Computed values

With HSE06, we obtain for rhombohedral CsAgF6 in R-3m, rhombohedral (at 1.5 GPa) a calculated energy band gap of 3.61 eV. With PBEsol+DMFT, we obtain for cubic VPtGa in F-43m, cubic a calculated energy band gap of 0.20 eV. Calculations on orthorhombic CN in Pnnm, orthorhombic (-4.5% biaxial strain in the (010) plane) with HISS yield a calculated energy band gap of 6.71 eV. Calculations on hexagonal InGaO3 in P63/mmc (+2.25% shear strain between [0001] and [11-20]) with optB88-vdW yield a calculated energy band gap of 1.58 eV. Experiment gives unstrained InGaO3 (β-Ga2O3 type, C2/m) a band gap of 3.3 eV (approximate). Calculations on V2S3Te in P3m1 with HSE06 yield a calculated energy band gap of 0.00 eV. With HSE06, we obtain for orthorhombic InS (indium monosulfide) in Pnnm, orthorhombic (+1% biaxial strain in the (100) plane) a calculated energy band gap of 2.08 eV. As measured, unstrained InS (β, orthorhombic, Pnnm) has a band gap of 2.07 eV (indirect). Calculations on Ge4Si in C2/m with HSE06 yield a calculated energy band gap of 0.98 eV. When Ge0.8Si0.2 (alloy, Fd-3m) is measured, the band gap is 0.86 eV (single crystal). Calculations on trigonal SrLaPt2As2 in P-3m1, trigonal with SCAN yield a calculated energy band gap of 0.00 eV. Calculations on tetragonal YAgOSe in P4/nmm, tetragonal with HSE06 yield a calculated energy band gap of 2.02 eV. Calculations on pyrite-type SiN2 (+2.4% biaxial strain in the (001) plane, other dimensions held) with HSE06 yield a calculated energy band gap of 6.37 eV. With HISS, we obtain for monoclinic SnPtS2Se2 in C2, monoclinic a calculated energy band gap of 0.57 eV. With HSEsol, we obtain for GeSi7 in P-4m2 (-3% uniaxial strain along [001]) a calculated energy band gap of 0.58 eV. Calculations on WP2 in C2/m (+3% uniaxial strain along [100], other dimensions held) with HSE06 yield a calculated energy band gap of 0.00 eV. Measurements on unstrained WP2 (Cmc21) find a band gap of 0 eV (a metal, no gap). With r²SCAN, we obtain for half-Heusler HfPdSn a calculated energy band gap of 0.49 eV. Calculations on monoclinic Sc2InAlN4 in P2/m, monoclinic with PBE0-1/3 yield a calculated energy band gap of 3.94 eV. With evGW@r2SCAN, we obtain for CsPbTlCl6 in P312 a calculated energy band gap of 5.25 eV.